{"compound": "SrCaNi4Sn2", "space_group": "P-6m2", "method": "r²SCAN", "unit-cell edge length a [Å]": 4.335, "c-axis lattice parameter [Å]": 10.14}
{"compound": "Hf5SnSb2", "space_group": "C2/c, No. 15", "system": "Ge_Sn, on 1 of 4 sublattice sites", "method": "r²SCAN", "unit-cell edge length a [Å]": 12.34, "cell length b [Å]": 10.99, "c-axis lattice parameter [Å]": 5.624, "mean dopant-site bond length (CN = 10) [Å]": 2.857, "relative change in mean atomic volume [%]": -1.305}
{"compound": "TiTaCo3Cu", "space_group": "R3m, No. 160", "system": "Sc_Ti, on 1 of 4 sublattice sites", "method": "r²SCAN", "unit-cell edge length a [Å]": 4.778, "c-axis lattice parameter [Å]": 11.38, "mean dopant-site bond length (CN = 16) [Å]": 2.843, "relative change in mean atomic volume [%]": 1.177}
{"compound": "Mn3Co", "space_group": "Pm-3m", "system": "Cu substituting for Co, 1 in 8", "method": "GGA-PBEsol", "remark": "doubtful", "unit-cell edge length a [Å]": 3.457, "mean dopant-site bond length (CN = 12) [Å]": 2.494, "relative change in mean atomic volume [%]": 1.502}
{"compound": "TiAgAl2", "space_group": "P4/mmm", "method": "r²SCAN", "unit-cell edge length a [Å]": 2.884, "c-axis lattice parameter [Å]": 7.748}
{"compound": "HfZr3C2", "space_group": "P-3m1, No. 164", "system": "N_C (next to 6 Zr), on 1 of 12 sublattice sites", "method": "r²SCAN", "unit-cell edge length a [Å]": 6.622, "c-axis lattice parameter [Å]": 5.397, "mean dopant-site bond length (CN = 6) [Å]": 2.282, "relative change in mean atomic volume [%]": -0.560}
{"compound": "O3-CoO2", "method": "r2SCAN+D3(BJ)", "unit-cell edge length a [Å]": 2.775, "c-axis lattice parameter [Å]": 13.21, "crystal density [g/cc]": 5.144, "nearest-neighbor distance averaged over all atoms [Å]": 1.852, "mean layer spacing [Å]": 4.402}
{"compound": "ZrS2", "system": "free-standing 2D crystal", "method": "HSE", "unit-cell edge length a [Å]": 3.678, "geometric thickness (center to center of the outermost atoms) [Å]": 2.866}
{"compound": "Ga7AlAs8", "space_group": "Fmm2", "system": "Si substituting for Ga (site 2 of 3), 1 in 14", "method": "r²SCAN", "unit-cell edge length a [Å]": 8.073, "cell length b [Å]": 16.05, "c-axis lattice parameter [Å]": 11.32, "mean dopant-site bond length (CN = 4) [Å]": 2.402, "relative change in mean atomic volume [%]": 0.676}
{"compound": "FeCo2Ni2", "space_group": "I4mm, No. 107", "method": "r²SCAN", "unit-cell edge length a [Å]": 2.475, "c-axis lattice parameter [Å]": 17.71}
{"compound": "Ga4Al2AsSb5", "space_group": "P3m1, No. 156", "method": "r²SCAN", "unit-cell edge length a [Å]": 4.303, "c-axis lattice parameter [Å]": 21.00}
{"compound": "WMoS2Te2", "space_group": "R3m, No. 160", "system": "Bi_Mo, on 1 of 4 sublattice sites", "method": "r2SCAN+rVV10", "unit-cell edge length a [Å]": 3.403, "c-axis lattice parameter [Å]": 40.68, "mean dopant-site bond length (CN = 6) [Å]": 2.892, "relative change in mean atomic volume [%]": 4.285}
{"compound": "Ba4Mg3Zn", "space_group": "P4/mmm, No. 123", "system": "Ga_Zn, on 1 of 4 sublattice sites", "method": "r²SCAN", "unit-cell edge length a [Å]": 4.228, "c-axis lattice parameter [Å]": 17.77, "mean dopant-site bond length (CN = 8) [Å]": 3.544, "relative change in mean atomic volume [%]": 0.015}
{"compound": "rhombohedral CrCl3", "system": "Pt_Cr, on 1 of 8 sublattice sites", "method": "r2SCAN+rVV10", "unit-cell edge length a [Å]": 5.966, "c-axis lattice parameter [Å]": 17.13, "mean dopant-site bond length (CN = 6) [Å]": 2.414, "relative change in mean atomic volume [%]": 0.440}
{"compound": "Hf2ZrAgN", "space_group": "P4/mmm, No. 123", "method": "r²SCAN", "unit-cell edge length a [Å]": 4.404, "c-axis lattice parameter [Å]": 4.465}
{"compound": "Ag2HgGeTe4", "space_group": "I-4, No. 82", "system": "Cd_Hg, on 1 of 4 sublattice sites", "method": "r²SCAN", "unit-cell edge length a [Å]": 6.432, "c-axis lattice parameter [Å]": 12.51, "mean dopant-site bond length (CN = 4) [Å]": 2.830, "relative change in mean atomic volume [%]": -0.023}
{"compound": "NaAgIn2Te4", "space_group": "I-42m, No. 121", "system": "Hg_In, on 1 of 8 sublattice sites", "method": "r²SCAN", "unit-cell edge length a [Å]": 6.408, "c-axis lattice parameter [Å]": 13.99, "mean dopant-site bond length (CN = 4) [Å]": 2.839, "relative change in mean atomic volume [%]": -0.208}
{"compound": "LaCuS2", "space_group": "P21/c", "system": "Te substituting for S (3-fold site), 1 in 16", "method": "r²SCAN", "unit-cell edge length a [Å]": 6.587, "cell length b [Å]": 7.393, "c-axis lattice parameter [Å]": 7.017, "mean dopant-site bond length (CN = 3) [Å]": 2.663, "relative change in mean atomic volume [%]": 2.086}
{"compound": "RhPt2ZnO6", "space_group": "Cmmm, No. 65", "system": "Au_Pt, on 1 of 6 sublattice sites", "method": "r²SCAN", "unit-cell edge length a [Å]": 7.103, "cell length b [Å]": 10.02, "c-axis lattice parameter [Å]": 3.141, "mean dopant-site bond length (CN = 6) [Å]": 2.076, "relative change in mean atomic volume [%]": 0.666}
{"compound": "InGa2Sb3", "space_group": "P3m1, No. 156", "method": "r²SCAN", "unit-cell edge length a [Å]": 4.437, "c-axis lattice parameter [Å]": 21.82}
{"compound": "SmRu2Si2", "space_group": "I4/mmm", "experimental value": "a = 4.171, c = 9.66 Å (diffraction)", "method": "GGA-PBEsol", "unit-cell edge length a [Å]": 4.157, "c-axis lattice parameter [Å]": 9.723, "crystal density [g/cc]": 8.077, "nearest-neighbor distance averaged over all atoms [Å]": 2.530, "shortest interatomic distance [Å]": 2.364}
{"compound": "YPSe4", "system": "Sb_P in a sheet, on 1 of 6 sublattice sites", "method": "r²SCAN", "unit-cell edge length a [Å]": 6.759, "cell length b [Å]": 6.964, "geometric thickness (center to center of the outermost atoms) [Å]": 5.735, "mean dopant-site bond length (CN = 4) [Å]": 2.484, "per-atom area change ΔA/A0 [%]": 1.670}
{"compound": "Pd2AuCu3", "space_group": "P4/mmm, No. 123", "method": "r²SCAN", "unit-cell edge length a [Å]": 3.046, "c-axis lattice parameter [Å]": 8.804, "crystal density [g/cc]": 12.21, "nearest-neighbor distance averaged over all atoms [Å]": 2.594, "shortest interatomic distance [Å]": 2.582}
{"compound": "Sn5O6", "space_group": "P21/c, No. 14", "system": "F_O (site 2 of 3), on 1 of 24 sublattice sites", "method": "r2SCAN+rVV10", "unit-cell edge length a [Å]": 13.58, "cell length b [Å]": 4.834, "c-axis lattice parameter [Å]": 5.763, "mean dopant-site bond length (CN = 3) [Å]": 2.318, "relative change in mean atomic volume [%]": 0.069}
{"compound": "TiCuAl4", "space_group": "I4/mmm, No. 139", "system": "Ge_Al, Ge doping level: 6.25%", "method": "r²SCAN", "unit-cell edge length a [Å]": 6.328, "c-axis lattice parameter [Å]": 5.494, "mean dopant-site bond length (CN = 6) [Å]": 2.663, "relative change in mean atomic volume [%]": -0.716}
{"compound": "Cs2Cd2OSe2", "space_group": "C2/m, No. 12", "system": "S_Se, on 1 of 8 sublattice sites", "method": "r²SCAN", "unit-cell edge length a [Å]": 13.39, "cell length b [Å]": 4.363, "c-axis lattice parameter [Å]": 8.266, "mean dopant-site bond length (CN = 3) [Å]": 2.622, "relative change in mean atomic volume [%]": -0.817}
{"compound": "Cu2CdIn2Se5", "space_group": "P1, No. 1", "method": "r²SCAN", "unit-cell edge length a [Å]": 4.162, "cell length b [Å]": 5.856, "c-axis lattice parameter [Å]": 11.02}
{"compound": "ZnIrF6", "space_group": "R-3", "method": "r²SCAN", "unit-cell edge length a [Å]": 4.997, "c-axis lattice parameter [Å]": 13.79}
{"compound": "MgZn3Te4", "space_group": "P3m1, No. 156", "method": "HSE", "unit-cell edge length a [Å]": 4.387, "c-axis lattice parameter [Å]": 14.49, "crystal density [g/cc]": 5.027, "nearest-neighbor distance averaged over all atoms [Å]": 2.678, "shortest interatomic distance [Å]": 2.664}
{"compound": "Pt2GeSi2", "space_group": "P-1, No. 2", "method": "r²SCAN", "unit-cell edge length a [Å]": 3.629, "cell length b [Å]": 5.992, "c-axis lattice parameter [Å]": 7.872}
{"compound": "GeSi3C3Sn", "space_group": "Pm", "method": "r²SCAN", "unit-cell edge length a [Å]": 5.661, "cell length b [Å]": 3.353, "c-axis lattice parameter [Å]": 5.882}
{"compound": "Ti4Pd5Zn", "space_group": "P4/mmm, No. 123", "method": "r²SCAN", "unit-cell edge length a [Å]": 2.825, "c-axis lattice parameter [Å]": 18.83}